First-principles data

* LiBeAs (P63mc, No. 186): DFT (PBEsol) me* 0.41 m_0
* Cs2TlVSe4 (I-42m, No. 121), at a pressure of 1 GPa: GW (G₀W₀@r2SCAN) calculated energy gap 2.96 eV
* Pd2FeAu (P4/mmm, No. 123): WC average DOS within approximately ±0.2 eV of the Fermi level 0.691 states/eV per atom, near-EF spin polarization -57.20 %, maximum local spin moment 3.040 Bohr magnetons
* K3ScV2O8 (P-3m1, No. 164): BEEF-vdW average volume per atom 16.2 Å³ per atom; vs lab value: volume = 15.36 Å³/atom (293 K, diffraction)